Calculated properties

In the lab, CaZrO3 (Pnma) shows a linear thermal expansion coefficient of 15.1 10⁻⁶/K (along c, 298 to 1675 K, high-temperature X-ray diffraction). Calculations on lakargiite (calcium zirconium trioxide) with a learned potential, quasi-harmonic to first order, on a structure that the potential relaxed and DFT didn't yield an axial thermal expansivity (1/c)(dc/dT) at 300 K from an ML potential of 11.8 ×10⁻⁶ K⁻¹.
In experiments on ZnSe (F-43m), the linear thermal expansion coefficient is 7 10⁻⁶/K (cubic). With a learned potential, quasi-harmonic to first order, on a structure that the potential relaxed and DFT didn't, we obtain for zinc-blende ZnSe in F-43m an axial thermal expansivity (1/c)(dc/dT) at 300 K from an ML potential of 6.8 ×10⁻⁶ K⁻¹.